DFT results

According to r²SCAN, monoclinic Mg₃TeO₆ [#15] has an atomic volume of 11.5 Å³/atom.

At the r²SCAN level, rhombohedral In₂SiB₆O₁₂ [#148] shows an atomic volume of 11.3 Å³/atom.

According to r2SCAN+rVV10, tetragonal Na₁₆Hg₃Te₈ [#123] has an atomic volume of 29.5 Å³/atom.

According to r²SCAN, rhombohedral Rb₃Ti₈O₈N₄ [#155] has an atomic volume of 12.4 Å³/atom.

According to r2SCAN+rVV10, tetragonal La₂InH₂ [#139] has an atomic volume of 21.1 Å³/atom.

According to r²SCAN, monoclinic Ca₉CdO₁₀ [#12] has an atomic volume of 13.7 Å³/atom.

At the r²SCAN level, anti-bixbyite Mg₃N₂ shows an atomic volume of 12.2 Å³/atom.

In experiments on PbHfO3 (Pbam), the volume is 14.12 Å³/atom (diffraction). According to r²SCAN, orthorhombic PbHfO₃ [#55] has an atomic volume of 14.1 Å³/atom.